Computed values

Crystal  Space group  System  Functional  Remark  Volume per atom [Å3/atom]  measured
Al5P3BiSb  R3m  -  LDA  -  23  -
Sn2SiGe2  R3m  at 8 GPa  GFN1-xTB (tight binding)  -  25  -
NbTi4Mo  P3m1  -  r²SCAN  -  17  -
triclinic Au2AsPSe8  P1, No. 1  -  PET-OMat-S+D3(BJ) (machine-learned potential)  -  27  -
rhombohedral NiSnF6  R-3, No. 148  -2% uniaxial strain parallel to [0001]  MACE-MPA-0 (machine-learned potential)  -  14  unstrained NiSnF6 (R-3): volume 13.18 Å³/atom (diffraction)
SrCaO2  P4/nmm  4 + 4 superlattice  rigid-ion Morse (force field)  -  15  -
tetragonal AgGa3As2Te2  P-4m2, No. 115  -  PBEsol  doubtful: two programs disagree under PBEsol  26  -
Ta2AlC MAX phase  P63/mmc, No. 194  -  HISS  -  14  -
BAl6P6As  R3m  -  PET-OMAD-S (machine-learned potential)  -  20  -
orthorhombic BaSrCd4In2Ga2  Amm2, No. 38  -  HSE06  -  27  -
tetragonal TaTiPd2  P4mm, No. 99  -  r²SCAN+SOC  -  16  -
Sn2Si7C  R3m  -1.5% biaxial strain in the (0001) plane  GFN1-xTB (tight binding)  -  21  -
rhombohedral Y2Ga2Al3As7  R3m, No. 160  -  r²SCAN+D3(BJ)  -  25  -
WRuAl2  I4/mmm  -  SOGGA  -  14  -
Hf2TiIr9  P-3m1  -  r²SCAN  -  15  -
cubic MgHg3Te4  P-43m, No. 215  -  PBEsol+D3  -  34  -